Simulation summary

We ran r²SCAN on Sc3Dy2S6 (C2/c, #15) and found that its volume per atom is 21 Å3/atom.
We ran r²SCAN+rVV10 on SnF4 (I4/mmm) and found that its calculated electronic band gap is 4.2 eV.
We ran Boltzmann equation in PET-MAD, on a structure that the potential relaxed and DFT didn't on zircon-type yttrium orthovanadate (temperature: 600) and found that its relative coherence contribution to the lattice thermal conductivity at 600 K (BTE, machine-learned potential) is 13 %, its fractional four-phonon scattering rate Γ4/Γ_tot of heat-carrying phonons at 600 K from the Boltzmann transport equation (BTE) using an ML interatomic potential is 16 % and its phonon mean-free-path at a normalised accumulated thermal conductivity of 0.5 at 600 K (Peierls–Boltzmann equation, ML interatomic potential) is 9.9 nm.
When L12 AuPd3 is calculated with r²SCAN (remark: the magnetic order is undecided), the site magnetic moment (max.) is 0.25 Bohr magnetons, the Js is 0.14 T, the Fermi-level spin polarization magnitude is 34 % and the energy by which FM order is favored over the best competing order is 3 meV per magnetic atom.
When Ba2SrNbO6H (P1, #1) is calculated with r²SCAN, the r2SCAN electronic dielectric constant is 3.81.
We ran r²SCAN on NbP3O10 (P1) and found that its magnetic moment per atom is 0.0 μB/atom.
We ran r²SCAN's bands with HSE06's correction to the gap (with spin-orbit coupling) on BaSrO2 (Pmmn) (temperature: 300, carriers: holes, doping: 19) and found that its calculated band gap including spin-orbit coupling is 3.61 eV.
When AlNbO4 (P2/c) is calculated with r²SCAN, the theoretical density is 5.07 g/cm³ and the atomization energy per atom is 6.64 eV/atom.
We ran PBEsol on ordered Sr0.5Ca0.5AgBi (P21/m, #11) and found that its theoretical density is 7.74 g/cm³ and its D(EF) is 0.04 per eV per atom.
We ran HSE06 on NbO2 (P21/c) and found that its calculated direct gap Eg^dir is 1.53 eV.
We ran r²SCAN+rVV10, for the best-conducting or the mean polarisation on Zr2CBi2 (P-3m1, #164) and found that its lowest plasmon energy for the most conductive or the average polarisation is 16.25 eV.
We ran r²SCAN on Tc2TiSb (Fm-3m, #225) and found that its magnetic moment per atom is 0.0 μB/atom.
When Al2BaSeI6 (P1, #1) is calculated with r²SCAN+rVV10, the elastic shear modulus is 5 GPa and the Young's modulus E is 12.5 GPa.
We ran r²SCAN, for the best-conducting or the mean polarisation on Li5H3 (P-3m1) and found that its photon energy at which the interband ε2 reaches 1 for the best-conducting or the mean polarization is 5.05 eV and its lowest plasmon energy for the most conductive or the average polarisation is 2.77 eV.
We ran r²SCAN+rVV10 on silicon arsenide (P63/mmc, #194) and found that its effective mass of electrons is 0.36 m₀.
When Li3Br2Cl (Cmc21, #36) is calculated with r²SCAN+rVV10, at 0 K, by one route, the Psp is 27.2 μC cm⁻².
When Ca2HfZrN4 (R-3m) is calculated with r²SCAN, the r2SCAN electronic dielectric constant is 8.35.
When TlCsTe3 (Imm2, #44) is calculated with HSE06, the calculated electronic band gap is 1.3 eV.
We ran HSE06 on InLiCs2F6 (Fm-3m, #225) and found that its formation enthalpy is -2.8 eV/atom.
When lutetium carbodiimide (R-3c, #167) is calculated with r²SCAN, of the electrons alone, at long wavelengths, the index of refraction is 1.901 and the refractive index anisotropy (Δn) is 0.552.
When tungsten(VI) oxide (Cmcm, #63) is calculated with r²SCAN+D4, the volume per atom is 12 Å3/atom. When WO3 (P21/c) is measured, the volume is 13.22 Å³/atom (diffraction).
When OsZr3 (P4/mmm, #123) is calculated with r²SCAN, the magnetic moment per atom is 0.0 μB/atom.
We ran a calculation of effective masses (r²SCAN on HSE06's structure, without spin-orbit coupling) on cadmium tellurate (P2/c, #13) and found that its hole effective mass in the lightest direction is 1.81 m₀, its mh* along the heaviest direction is 2.96 m₀, its separation ΔE between the top valence band and the next lower band at the hole band edge is 0.49 eV, its closest approach in energy of the next band to the lowest conduction band in the vicinity of the CBM is 3.35 eV and its minimum splitting between the top two valence bands near the VBM is 0.29 eV.
When AlLi2O2F (P63/mmc, #194) is calculated with HSE06, the calculated direct gap Eg^dir is 8.77 eV.
We ran HSE06 on TiLiKO3 (Cmcm, #63) and found that its calculated electronic band gap is 5.3 eV.
We ran r²SCAN on CdLi2GeO4 (I-42m, #121) and found that its highest piezoelectric coupling k² for thickness-longitudinal vibration is 6.1 %, its d33,max is 7.4 pC/N, its maximum longitudinal piezoelectric stress coefficient is 0.86 C m⁻², its highest e31,f of a substrate-clamped film is 1.01 C m⁻², its largest g33 over all crystal orientations is 95.6 mV m/N and its highest thin-film figure of merit for energy harvesting (e31,f²/ε) is 14.7 GPa.
When mercury(I) sulfate (P2/c, #13) is calculated with r²SCAN+rVV10, the magnetic moment per atom is 0.0 μB/atom.
We ran r²SCAN+D4 on Ho4O5Cl2 (R-3m, #166) (remark: without LO-TO splitting) and found that its maximum zone-center phonon frequency (no LO-TO splitting) is 566 cm^-1.
We ran r²SCAN on LiTlSb (F-43m) and found that its magnetic moment per atom is 0.0 μB/atom.
We ran r²SCAN on CrSI (P42/mmc, #131) and found that its m*_DOS,e is 0.59 m₀, its m*e along the lightest axis is 0.11 m₀, its largest principal value of the conduction-band effective mass tensor is 2.42 m₀, its interband spacing to the next-higher band at the electron band edge is 0.25 eV, its valence-band DOS effective mass is 1.52 m₀ and its hole effective mass in the lightest direction is 0.53 m₀.
When Au3AcBa2Si3 (Amm2, #38) is calculated with r²SCAN+rVV10, the theoretical density is 8.31 g/cm³, the decomposition energy (negative if stable) is 51 meV per atom, the atomization energy per atom is 4.51 eV/atom and the D(EF) is 0.55 per eV per atom.
We ran r²SCAN, Reuss's bound at 300 K on ThS2 (Fm-3m) and found that its Reuss bulk modulus KR at room temperature (r2SCAN) is 91 GPa. In experiments on ThS2 (Pnma), the bulk modulus is 195 GPa.